CdTe (I-4m2) (on the lattice of MnTe) was studied in PBEsol, where its mean distance to the nearest neighbour equals 2.660 Å and its mean distance from the Cd site to its 4 nearest neighbours equals 2.660 Å.
Within r2SCAN, AlTh (Cmcm) (+2.4% uniaxial strain along [100]) is found to have a lattice constant a of 4.596 Å, a lattice constant b of 11.40 Å, a lattice constant c of 4.148 Å, a density of 7.920 g/cm³, a mean distance to the nearest neighbour of 2.919 Å and a shortest distance from Th to its first shell of neighbours of 3.198 Å. Measurements on AlTh (Cmcm) find a = 4.42 Å (on the paper's own axes). Measurements on unstrained AlTh (Cmcm) find a density of 8.111 g/cm³ (X-ray density).
Within PBEsol, Hg3SeTe2 (P3m1) (-1.2% uniaxial strain along [0001]) is found to have a lattice constant a of 4.538 Å, a lattice constant c of 10.93 Å, a density of 7.976 g/cm³, a mean distance to the nearest neighbour of 2.735 Å, a shortest distance from Te to its first shell of neighbours of 2.790 Å and a longest distance from Te to its first shell of neighbours of 2.813 Å.
NbSi4W (Amm2) (-1.2% biaxial strain in the (010) plane) was studied in PBEsol, where its density of states within about 0.2 eV of the Fermi level equals 0.572 states/eV per atom and its mean in-plane stress, positive in tension equals -4.085 GPa.
InNTi2 MAX phase (at 12 GPa) was studied in PBEsol, where its density of states within about 0.2 eV of the Fermi level equals 0.460 states/eV per atom.
Ag3Al5Cu4 (Cmm2) (at 5 GPa) was studied in PBE (remark: doubtful), where its density of states within about 0.4 eV of the Fermi level equals 0.273 states/eV per atom.
Within PBEsol, PdSeS (P21/c) (+0.75% shear strain between [010] and [100]) is found to have a calculated band gap of 0.00 eV. As measured, unstrained PdSeS (PdS2 type) has a band gap of 0.65 eV.
Within HSE06@PBE, monoclinic HfO2 (-2.25% biaxial strain in the (001) plane, other dimensions held) is found to have a calculated smallest direct gap of 6.013 eV. In experiments on unstrained HfO2 (monoclinic, P21/c), the smallest direct gap is 5.61 eV (powder, 300 K, diffuse reflectance).
Cu2O (Pn-3m) was studied in PET-MAD-S 1.6 (machine-learned potential), where its bulk modulus equals 128 GPa. When it is measured, the bulk modulus is 111.96 GPa (298 K, adiabatic).
Within SevenNet-l3i5 (machine-learned potential), BAlNP (R3m) (-1% biaxial strain in the (0001) plane) is found to have a volume of 11.3 Å³/atom.
Within LDA, Cu2Ag4GaSi (R-3m) (remark: doubtful: it includes the strain energy of another functional's geometry) is found to have an energy of formation of 0.13 eV/atom.
AsGa6P4Sb (Pm) (-2.4% biaxial strain in the (001) plane) was studied in GFN1-xTB (tight binding), where its energy relative to the unstrained cell equals 12.47 meV/atom and its mean in-plane stress, positive in tension equals -3.659 GPa.
vesignieite (BaCu3H2O10V2) (C2/m) (-1% biaxial strain in the (010) plane) was studied in PBE, where its volume equals 11.9 Å³/atom. In the lab, unstrained BaCu3H2O10V2 (C2/m) shows a volume of 11.64 Å³/atom (diffraction).
w-InN was studied in PBEsol (remark: without LO-TO splitting), where its top optical phonon equals 561 cm-1. In experiments on InN (F-43m), the highest zone-centre phonon is 457 cm⁻¹ (film, Raman scattering).
thortveitite-type O7Si2Y2 (-0.5% uniaxial strain along [001]) was studied in PBE, where its volume equals 13.3 Å³/atom. Experiment gives unstrained O7Si2Y2 (C2/m) a volume of 12.92 Å³/atom (280 K, diffraction).
Hf2MoN4Ti (P4mm) was studied in r2SCAN, where its density of states within about 0.2 eV of the Fermi level equals 0.475 states/eV per atom.